Simulation summary

| formula | symmetry | functional | elastic constant C44 [GPa] | Poisson's ratio (Hill average) | longitudinal speed of sound in a polycrystal [km/s] | transverse speed of sound in a polycrystal [km/s] | elastic Debye temperature [K] | experimental value |
|---|---|---|---|---|---|---|---|---|
| NbP | I41md | PET-OMAD-S (machine-learned potential) | 89.39 | 0.278 | 6.733 | 3.735 | 496.0 | C44 109 GPa (tetragonal non-centrosymmetric, single crystal, 77 K, ultrasound pulse-echo) |